Simulation summary

NaCeP2Se6 in P21/c
functional: rev-vdW-DF2
theoretical direct gap Eg^dir: 0.20 eV

spinel HgCr2Se4
functional: HSE06
theoretical direct gap Eg^dir: 0.65 eV
measured: band gap = 0.3 eV (20 K, ARPES)

defect chalcopyrite ZnIn2Te4
functional: revPBE+D3
theoretical direct gap Eg^dir: 1.01 eV
measured: smallest direct gap = 1.87 eV (reflectivity)

tetragonal BaCuSF in P4/nmm, #129, based on the r2SCAN crystal structure
functional: PBE0
theoretical direct gap Eg^dir: 3.47 eV
measured: band gap = 3.2 eV (P4/nmm, 298 K, bulk, undoped)